Computed values

Crystal & Space group & Case & Theory & Remark & Result & experimental value \\
\hline
Fe4IrAl5 & P4/mmm & +1.6% biaxial strain in the (001) plane, other dimensions held & GGA-PBEsol & - & density of states within about 0.2 eV of the Fermi level 0.926 states/eV per atom; spin polarisation near the Fermi level -71.18 %; largest spin moment on one atom 0.772 μB; energy relative to the unstrained cell 8.711 meV/atom; mean in-plane stress, positive in tension 6.751 GPa & - \\
HfTi2Pd4Sb4 & Ama2, orthorhombic & - & HSE12 & - & calculated band gap 1.05 eV & - \\
Rh6NiPt & Cmmm, orthorhombic & - & GGA-PBEsol & - & formation energy 0.01 eV/atom & - \\
Au2AgPd2Zn2 & C2/m, monoclinic & - & r²SCAN & - & bulk modulus 136 GPa & - \\
Sr3Cu2O5 & Cmmm, orthorhombic & - & GGA-PBEsol & - & volume 13.6 Å³/atom & - \\
CdSbO2F & P21/m, monoclinic & uniaxial strain ε = -1% along [010] & r2SCAN+D3(BJ) & - & hole mass (harmonic mean over directions) 0.841 m_e; energy relative to the unstrained cell 0.484 meV/atom; uniaxial stress, positive in tension -1.059 GPa & - \\
BaOsFeO6 & P312, trigonal & - & r²SCAN & - & largest spin moment on one atom 1.499 μB & - \\
BaPd2Ga & R-3m & -1.5% biaxial strain in the (0001) plane, other dimensions held & TASK & - & calculated band gap 0.00 eV & - \\
KNaSe & P4/nmm, tetragonal & - & MACE-MPA-0 (machine-learned potential) & - & shear modulus (Hill average) 11.08 GPa; Young's modulus (Hill average) 28.13 GPa; elastic constant C11 39.56 GPa; elastic constant C12 4.72 GPa; elastic constant C13 15.00 GPa; elastic constant C33 34.93 GPa & - \\
TiPt7 & Fm-3m, cubic & - & r2SCAN-L & - & density of states within about 0.2 eV of the Fermi level 1.075 states/eV per atom & - \\
Sc5CoGa4 & P4/mmm, tetragonal & -3% (001) biaxial strain & MS-PBEl & - & magnetic moment 0.08 μB/atom & - \\
PuGe & Pnma, orthorhombic & +1% (100) biaxial strain & PET-OMat-S (machine-learned potential) & doubtful: it relaxed to a cell whose proportions differ from the given one's by over 8% & energy relative to the unstrained cell 1.185 meV/atom; mean in-plane stress, positive in tension 0.790 GPa & - \\
Pb5GeO8 & P-1, triclinic & - & r2SCAN+rVV10 & - & calculated smallest direct gap 2.727 eV & - \\
Ta3NbFe4Co4Ga4 & P-43m & - & r²SCAN & - & density of states within about 0.4 eV of the Fermi level 0.493 states/eV per atom; spin polarisation near the Fermi level 67.36 %; largest spin moment on one atom 0.725 μB & - \\
Ta4N5 & I4/m, tetragonal & - & LDA & doubtful: it includes the strain energy of another functional's geometry & formation energy -1.49 eV/atom & - \\
RhMn & Pm-3m & - & r²SCAN & - & magnetic moment 2.07 μB/atom & - \\
SnZnSSe & P3m1, trigonal & +1% (0001) biaxial strain & LDA & - & calculated smallest direct gap 0.680 eV & - \\
Mn5Fe2Co7 & P4/mmm, tetragonal & - & MEAM (force field) & without LO-TO splitting & highest zone-center phonon 288 cm-1 & - \\
powellite (calcium molybdate) & - & +2% (001) biaxial strain, out-of-plane dimension fixed & LDA & - & calculated band gap 3.36 eV & unstrained CaMoO4 (I41/a): band gap = 4.76 eV (single crystal, optical absorption edge) \\
Pb3HgS2Se2 & R3m & - & PET-MAD-S 1.6 (machine-learned potential) & - & elastic constant C11 26.88 GPa; elastic constant C12 92.50 GPa; elastic constant C13 40.23 GPa; elastic constant C33 75.74 GPa; elastic constant C44 -42.71 GPa & - \\
C54 titanium digermanide & Fddd, orthorhombic & uniaxial strain ε = +2% along [100] & SevenNet-0 (machine-learned potential) & - & volume 16.3 Å³/atom & unstrained TiGe2 (Fddd): volume = 15.97 Å³/atom (diffraction) \\
HfFe2Al & Fm-3m, cubic & uniaxial strain ε = +2% along [110] & HSE06 & - & calculated band gap 0.00 eV & - \\
C14N2H6SeS & P1, triclinic & - & r2SCAN+D3(BJ) & - & longest distance from Se to its first shell of neighbours 1.913 Å & - \\
C6H18BGaO & P21/c, monoclinic & P = 1 GPa & optB88-vdW & - & hole mass (harmonic mean over directions) 3.767 m_e & - \\